First-principles data

We ran PBE on TlI in Fm-3m and found that its lattice constant a is 7.116 Å. When Ge substituting for Si in Zn2SnSiO6 in P21/c (1 in 4) is calculated with PBEsol, the lattice constant a is 5.081 Å, the cell parameter along the b axis is 5.148 Å, the cell parameter along the c axis is 9.005 Å, the mean dopant-site bond length (CN = 6) is 1.895 Å and the relative change in volume per atom is 1.419 %. We ran PBEsol on Sn substituting for Al (next to 3 As and 1 Sb) in Ga2Al3As4Sb in Cm (1 in 9) and found that its lattice constant a is 7.150 Å, its cell parameter along the b axis is 4.127 Å, its cell parameter along the c axis is 16.90 Å, its mean dopant-site bond length (CN = 4) is 2.717 Å and its relative change in volume per atom is 2.208 %. When Al-site Cd (Cd_Al) in aluminium nitride (AlN) in Cmc2₁ (biaxial ε_∥ = +3% on (101̄0), 6.25% Cd) is calculated with PBEsol, the lattice constant a is 3.207 Å, the cell parameter along the b axis is 5.350 Å, the cell parameter along the c axis is 5.133 Å, the mean dopant-site bond length (CN = 4) is 2.187 Å and the relative change in volume per atom is 1.040 %. We ran r2SCAN on TaZrC₂ in R3̄m and found that its lattice constant a is 3.230 Å and its cell parameter along the c axis is 15.91 Å. In experiments on PtAs2 (sperrylite, Pa-3), the density is 10.6 g/cm³ (natural mineral). We ran PBEsol on platinum diarsenide (PtAs₂) in C2/m and found that its lattice constant a is 10.91 Å, its cell parameter along the b axis is 3.613 Å, its cell parameter along the c axis is 5.702 Å, its D_calc is 10.52 g/cc, its average nearest-neighbour interatomic distance is 2.526 Å and its ∠(a, c) of the conventional cell is 104.3 degrees. We ran r2SCAN on ordered Pb₃ZnS₁.₅Se₂.₅ in Pm and found that its lattice constant a is 7.235 Å, its cell parameter along the b axis is 4.176 Å and its cell parameter along the c axis is 14.75 Å. When ordered CuIn₀.₅Ga₀.₅O₂ in P3̄m1 is calculated with PBE, the lattice constant a is 3.186 Å, the cell parameter along the c axis is 11.64 Å, the D_calc is 6.092 g/cc, the average nearest-neighbour interatomic distance is 1.922 Å and the average distance d_avg from Cu to the 2 nearest atoms is 1.856 Å. We ran r2SCAN on a 2D sheet of boron nitride (BN) and found that its lattice constant a is 2.502 Å and its thickness excluding van der Waals radii is 0.000 Å. We ran PBE on HfZrSi2O8 in I-4m2 and found that its lattice constant a is 6.648 Å and its cell parameter along the c axis is 6.019 Å. We ran PBE on C-site N (N_C) in InNbTiC in P6̄m2 (1 of 8 replaced) and found that its lattice constant a is 3.138 Å, its cell parameter along the c axis is 14.46 Å, its mean dopant-site bond length (CN = 6) is 2.154 Å and its relative change in volume per atom is -0.422 %. We ran PBEsol on GeSb2Se2Te2 in R-3m and found that its lattice constant a is 4.103 Å and its cell parameter along the c axis is 37.91 Å. We ran PBEsol on Si substituting for As (6-fold site) in NbAs2 in C2/m (12.5% Si) and found that its lattice constant a is 9.321 Å, its cell parameter along the b axis is 3.304 Å, its cell parameter along the c axis is 7.796 Å, its mean dopant-site bond length (CN = 6) is 2.650 Å and its relative change in volume per atom is -1.044 %. We ran PBE+D3(BJ) on GaSbTe₃ in R3m and found that its lattice constant a is 4.121 Å, its cell parameter along the c axis is 29.11 Å, its D_calc is 6.683 g/cc, its average nearest-neighbour interatomic distance is 2.901 Å and its average spacing between neighboring layers is 9.703 Å. We ran PBEsol on LiLaSnP2 in Pmmm and found that its lattice constant a is 4.030 Å, its cell parameter along the b axis is 4.059 Å and its cell parameter along the c axis is 6.255 Å. When Cl substituting for Te (next to 2 Hg and 2 Zn) in MgHgZnTe3 in Imm2 (16.7% Cl) is calculated with PBEsol, the lattice constant a is 4.377 Å, the cell parameter along the b axis is 4.458 Å, the cell parameter along the c axis is 19.71 Å, the mean dopant-site bond length (CN = 4) is 2.789 Å and the relative change in volume per atom is 0.522 %. When Fe-site Ni (Ni_Fe) in filled skutterudite Fe₄NaSb₁₂ (12.5% Ni doping) is calculated with PBEsol, the lattice constant a is 9.069 Å, the mean dopant-site bond length (CN = 6) is 2.560 Å and the relative change in volume per atom is -0.167 %. When NbHfCN in R3m is calculated with r2SCAN, the lattice constant a is 3.186 Å and the cell parameter along the c axis is 15.72 Å. When Ti₃N₂ in R3̄c is calculated with r2SCAN, the lattice constant a is 5.180 Å, the cell parameter along the c axis is 14.44 Å, the D_calc is 5.097 g/cc, the average nearest-neighbour interatomic distance is 2.069 Å and the minimum atomic pair distance r_min is 2.069 Å. We ran LDA on Ge-site Bi (Bi_Ge) in ordered Si₀.₅Ge₀.₂₅Sn₀.₂₅ in P4̄m2 ((001)-oriented, in-plane biaxial strain of +2.4%, 1 of 8 sites doped) and found that its lattice constant a is 4.144 Å, its cell parameter along the c axis is 5.691 Å, its mean dopant-site bond length (CN = 4) is 2.704 Å and its relative change in volume per atom is 1.095 %. When C-site B (B_C) in Ti₂CN in P4/mmm (1 of 8 replaced) is calculated with PBEsol, the lattice constant a is 3.011 Å, the cell parameter along the c axis is 4.255 Å, the mean dopant-site bond length (CN = 6) is 2.156 Å and the relative change in volume per atom is 0.653 %. In experiments on unstrained Sb2Te3 (R-3m), a = 4.269, c = 30.465 Å (295 K, synchrotron powder diffraction). We ran PBE+D3(BJ) on rhombohedral antimony tritelluride (with +2% equibiaxial strain applied parallel to (0001)) and found that its lattice constant a is 4.360 Å and its cell parameter along the c axis is 29.18 Å. We ran PBE+D3(BJ) on Ga-site Si (Si_Ga) (next to 1 In and 3 Te) in ordered In₀.₅Ga₀.₅Se₀.₅Te₀.₅ in P3m1 (1 of 8 replaced) and found that its lattice constant a is 4.053 Å, its cell parameter along the c axis is 16.48 Å, its mean dopant-site bond length (CN = 4) is 2.608 Å and its relative change in volume per atom is -0.160 %. We ran PBEsol on Sn5SSe4 in R-3m and found that its lattice constant a is 4.174 Å, its cell parameter along the c axis is 51.08 Å, its D_calc is 6.084 g/cc, its average nearest-neighbour interatomic distance is 2.943 Å and its minimum atomic pair distance r_min is 2.886 Å. We ran PBE on a (001) thin film of tungsten silicide (WSi₂) (ca. 8 Å thick) and found that its lattice constant a is 3.231 Å, its average nearest-neighbour interatomic distance is 2.563 Å and its thickness excluding van der Waals radii is 6.401 Å. As measured, ScN (Fm-3m) has a = 4.5 Å (diffraction). When rock-salt scandium mononitride in Fm3̄m is calculated with PBE, the lattice constant a is 4.511 Å. When Cu substituting for Zn in ZnTe in F-43m (1 in 16) is calculated with PBE, the lattice constant a is 6.161 Å, the mean dopant-site bond length (CN = 4) is 2.594 Å and the relative change in volume per atom is -1.022 %. We ran PBE+D3(BJ) on O-site F (F_O) in alpha-stannous oxide in P4/nmm (1 of 16 replaced) and found that its lattice constant a is 3.843 Å, its cell parameter along the c axis is 4.685 Å, its mean dopant-site bond length (CN = 4) is 2.398 Å and its relative change in volume per atom is -1.200 %. When Sb-site As (As_Sb) in pyrargyrite (silver orthothioantimonite) in R3c (1 of 6 replaced) is calculated with r2SCAN, the lattice constant a is 10.90 Å, the cell parameter along the c axis is 9.251 Å, the mean dopant-site bond length (CN = 3) is 2.288 Å and the relative change in volume per atom is -0.797 %. As measured, LiNbO3 (R3c) has a = 5.149, c = 13.862 Å (ferroelectric rhombohedral, hexagonal setting, X-ray powder diffraction) and a density of 4.64 g/cm³ (trigonal, X-ray density). When trigonal LN is calculated with PBE, the lattice constant a is 5.186 Å, the cell parameter along the c axis is 14.01 Å, the D_calc is 4.516 g/cc, the average nearest-neighbour interatomic distance is 1.924 Å and the average distance d_avg from Nb to the 3 nearest atoms is 1.886 Å. We ran PBEsol on AlIrRuTi in Cmm2 (with +3.6% equibiaxial strain applied parallel to (110)) and found that its lattice constant a is 4.185 Å, its cell parameter along the b axis is 4.450 Å and its cell parameter along the c axis is 6.198 Å. We ran PBE on Ga substituting for Zn (next to 4 S) in Zn5S4Se in I-4 (1 in 15) and found that its lattice constant a is 8.750 Å, its cell parameter along the c axis is 5.532 Å, its mean dopant-site bond length (CN = 4) is 2.502 Å and its relative change in volume per atom is 1.609 %.